First-principles data

Task: estimate the HSE06@PBE result for AgLiTa2O6 (Cmmm).
Answer: calculated smallest direct gap 3.521 eV

Q: What does DFT-PBEsol give for TiMoN (R3m) (same cell size and shape as TiMoC)?
A: The calculated band gap is 0.00 eV.

Task: estimate the SevenNet-l3i5 (machine-learned potential) result for GaTaC2 (P63mc).
Answer: volume 13.3 Å³ per atom

Q: What does DFT (LDA) give for WPt (Pmma) (under biaxial strain of -1% in the (100) plane)?
A: The density of states within about 0.2 eV of the Fermi level is 0.643 states/eV per atom, the mean Fermi velocity is 4.099 10⁵ m/s, the energy relative to the unstrained cell is 6.775 meV/atom and the mean in-plane stress, positive in tension is -7.457 GPa.

Task: estimate the DFT-PBEsol result for HfNbNO3 (P21) (remark: without LO-TO splitting).
Answer: highest zone-center phonon 777 cm⁻¹

Q: What does DFT-r2SCAN give for SrAl2B2O7 (R32)?
A: The volume is 14.0 Å³ per atom.
In experiments on it, the volume is 13.84 Å³/atom (diffraction).

Task: estimate the PET-OMat-S (machine-learned potential) result for ordered MnS0.5Se0.5 (P3m1) (under biaxial strain of -0.8% in the (10-10) plane) (remark: not the ground state).
Answer: energy relative to the unstrained cell 0.873 meV/atom and mean in-plane stress, positive in tension -0.658 GPa

Q: What does DFT-PBE give for GeSi3O8 (C2) (+2% biaxial strain in the (100) plane, other dimensions held)?
A: The calculated band gap is 5.00 eV.

Task: estimate the SCAN result for a sheet of GeBi2Te4 (-1% uniaxial strain along a shortest lattice vector) (remark: doubtful).
Answer: ionization energy 4.76 eV

Task: estimate the DFT-PBE result for HfSi2O6 (C222) (4 GPa).
Answer: longest distance from Si to its first shell of neighbours 1.619 Å and change in volume -3.775 %

Task: estimate the SevenNet-0 (machine-learned potential) result for Ag3Cu3Sn2 (Amm2) (uniaxial [010] strain of +0.5%).
Answer: volume 17.0 Å³ per atom

Task: estimate the DFT-PBE result for V3Ni2Si (Fd-3m).
Answer: magnetic moment 0.00 μB per atom

Task: estimate the r²SCAN0 result for Y3TaO7 (C2221).
Answer: calculated band gap 6.17 eV

Task: estimate the DFT-r2SCAN result for LiBiSe3 (R-3c).
Answer: density of states within about 0.2 eV of the Fermi level 0.574 states/eV per atom

Q: What does DFT-PBEsol give for MnCo3PbSi3 (R3)?
A: The density of states within about 0.2 eV of the Fermi level is 0.587 states/eV per atom, the spin polarisation near the Fermi level is -59.71 % and the largest spin moment on one atom is 1.477 μB.

Task: estimate the DFT-r2SCAN result for BaSrF2Cl2 (Imma) (+1.5% uniaxial strain along [001], other dimensions held).
Answer: electron effective mass 0.57 electron masses

Task: estimate the DFT-PBEsol result for ordered Ga0.5Al0.5P (P-4m2) (uniaxial [100] strain of +3%) (remark: doubtful).
Answer: mean electronic relative permittivity 9.584

Task: estimate the DFT-PBE result for HInO2 (Pmn21) (under biaxial strain of -1.2% in the (001) plane).
Answer: volume 10.3 Å³ per atom
Measurements on unstrained HInO2 (Pmn21) find a volume of 9.80 Å³/atom (diffraction).

Q: What does DFT-PBE give for Ta5P6 (P63/mcm)?
A: The volume is 16.9 Å³ per atom.

Q: What does DFT-PBEsol give for LiGa (Fd-3m)?
A: The density is 4.254 g/cm³.

Q: What does DFT (LDA) give for Ni3Sn2Sb2 (Cm) (+2% biaxial (001) strain at constant perpendicular cell length)?
A: The density of states within about 0.2 eV of the Fermi level is 0.430 states/eV per atom, the energy relative to the unstrained cell is 11.03 meV/atom and the mean in-plane stress, positive in tension is 4.904 GPa.

Task: estimate the PET-OMat-S (machine-learned potential) result for Y2Ni2BiSb (R3m).
Answer: lowest optical phonon at the zone centre (negative if imaginary) 94.79 cm⁻¹

Q: What does DFT-PBEsol give for fluorite-type SrCl2?
A: The volume is 27.5 Å³ per atom.
In experiments on it, the volume is 28.23 Å³/atom (diffraction).

Task: estimate the DFT-PBEsol result for Fe2SSe (P21/m).
Answer: largest spin moment on one atom 2.524 μB